First-principles data

## spinel trizirconium tetranitride
DFT (PBE) results
lowest zone-center optical phonon frequency (negative if imaginary): 71.55 cm^-1
birefringence (n$_e$ − n$_o$): 0.000

## ilmenite cadmium metatitanate (R$\bar{3}$, #148)
DFT (PBE) results
lowest zone-center optical phonon frequency (negative if imaginary): 104.8 cm^-1

## Zr4CAs4 (I4/mmm), -1.2% biaxial strain in the (001) plane
DFT (PBEsol) results
lowest zone-center optical phonon frequency (negative if imaginary): -73.01 cm^-1

## TiVCo$_2$ (Pmm2, #25)
SevenNet-0 (machine-learned potential) results
lowest zone-center optical phonon frequency (negative if imaginary): 68.81 cm^-1

## TaWMo$_2$S$_8$ (P3m1, #156)
GFN1-xTB (tight binding) results
remark: doubtful: it relaxed to a cell whose proportions differ from the given one's by over 8%
lowest zone-center optical phonon frequency (negative if imaginary): 13.79 cm^-1

## Cs$_3$BrI$_2$ (C2/m, #12)
DFT (PBEsol) results
lowest zone-center optical phonon frequency (negative if imaginary): 35.06 cm^-1

## lithium chromium titanium oxide (Imma, #74)
MACE-MPA-0 (machine-learned potential) results
lowest zone-center optical phonon frequency (negative if imaginary): -93.20 cm^-1

## NbMnCoTl (F$\bar{4}$3m, #216)
SevenNet-l3i5 (machine-learned potential) results
remark: not the ground state
lowest zone-center optical phonon frequency (negative if imaginary): 58.93 cm^-1

## BaAl$_4$ (I4/mmm, #139)
DFT (PBEsol) results
lowest zone-center optical phonon frequency (negative if imaginary): 78.32 cm^-1

## fcc scandium(II) hydride
PET-OMAD-S (machine-learned potential) results
lowest zone-center optical phonon frequency (negative if imaginary): 1045 cm^-1

## Ge (Ia-3)
DFT-LDA results
lowest zone-center optical phonon frequency (negative if imaginary): 81.34 cm^-1

## L12 PdAu3 (Pm-3m)
r2SCAN+rVV10 results
lowest zone-center optical phonon frequency (negative if imaginary): 93.84 cm^-1

## WNb$_5$ (P2/m, #10)
MACE-MPA-0 (machine-learned potential) results
lowest zone-center optical phonon frequency (negative if imaginary): 88.56 cm^-1

## In$_6$BP$_5$As$_2$ (I4mm, #107)
PET-OMAD-S (machine-learned potential) results
lowest zone-center optical phonon frequency (negative if imaginary): -375.5 cm^-1

## Mg$_2$TiSiO$_6$ (Cm, #8)
SevenNet-l3i5 (machine-learned potential) results
lowest zone-center optical phonon frequency (negative if imaginary): 106.4 cm^-1

## titanium(IV) oxide (Fd$\bar{3}$m, #227)
DFT (PBE) results
lowest zone-center optical phonon frequency (negative if imaginary): 29.86 cm^-1
mean clamped-ion dielectric constant: 3.224
static refractive index n(0) averaged over directions: 1.796
birefringence (n$_e$ − n$_o$): 0.000
experiment: TiO2 (P42/mnm): electronic permittivity 6.34 (average over crystal directions); TiO2 (phase not stated): refractive index 2.71; TiO2 (rutile, P42/mnm): size of the birefringence 0.287 (visible)

## Ir$_2$Pd (I4/mmm, #139)
PET-MAD-S 1.6 (machine-learned potential) results
lowest zone-center optical phonon frequency (negative if imaginary): 121.7 cm^-1

## Ge$_3$C (P3m1, #156)
PET-OMAD-S (machine-learned potential) results
lowest zone-center optical phonon frequency (negative if imaginary): 32.18 cm^-1

## WMo$_3$N$_4$ (C2/m, #12)
PET-MAD-S 1.6 (machine-learned potential) results
lowest zone-center optical phonon frequency (negative if imaginary): -189.2 cm^-1

## HfTi$_2$TaSi$_8$ (Pm, #6)
PET-MAD-S 1.6 (machine-learned potential) results
lowest zone-center optical phonon frequency (negative if imaginary): 113.4 cm^-1

## WMo3O12 (Pm), +2.4% biaxial strain in the (001) plane, other dimensions held
r2SCAN+rVV10 results
lowest zone-center optical phonon frequency (negative if imaginary): 37.52 cm^-1

## Ti (P6/mmm)
DFT-LDA results
lowest zone-center optical phonon frequency (negative if imaginary): 136.5 cm^-1

## Na2MgSn (P63/mmc), +3% biaxial strain in the (0001) plane, other dimensions held
PET-OMat-S (machine-learned potential) results
lowest zone-center optical phonon frequency (negative if imaginary): 44.27 cm^-1

## HfWVC$_3$ (P$\bar{3}$m1, #164), at 10 GPa
DFT (PBE) results
lowest zone-center optical phonon frequency (negative if imaginary): 52.23 cm^-1

## carborundum (Imm2, #44)
PET-OMAD-S (machine-learned potential) results
lowest zone-center optical phonon frequency (negative if imaginary): 300.4 cm^-1

## TiGeC$_2$ (P6$_3$mc, #186)
PET-OMat-S+D3(BJ) (machine-learned potential) results
lowest zone-center optical phonon frequency (negative if imaginary): 77.14 cm^-1

## zinc germanium dinitride (R3m, #160)
PET-MAD-S 1.6+D3(BJ) (machine-learned potential) results
lowest zone-center optical phonon frequency (negative if imaginary): 133.1 cm^-1

## SrCaZrRuO6 (Pmmm)
SevenNet-0 (machine-learned potential) results
lowest zone-center optical phonon frequency (negative if imaginary): -188.6 cm^-1

## BaAl2HfO6 (R32)
MACE-MPA-0+D3(BJ) (machine-learned potential) results
lowest zone-center optical phonon frequency (negative if imaginary): -237.3 cm^-1

## Hg2STe (P3m1)
MACE-MPA-0 (machine-learned potential) results
lowest zone-center optical phonon frequency (negative if imaginary): 25.95 cm^-1

## Fe2Rh3In (P-3m1)
PET-OMat-S (machine-learned potential) results
lowest zone-center optical phonon frequency (negative if imaginary): 115.4 cm^-1

## lanthanum scandium oxide (P3m1, #156)
DFT (PBE) results
lowest zone-center optical phonon frequency (negative if imaginary): 124.5 cm^-1